Calculated properties

Crystal & Space group & Functional & Computed band gap [eV] & experimental value \\
\hline
CdZnSSe & P3m1 & PBEsol+U & 0.7 & Cd0.5Zn0.5S0.5Se0.5 (wurtzite, P63mc): band gap = 2.43 eV (film, 300 K, optical transmission) \\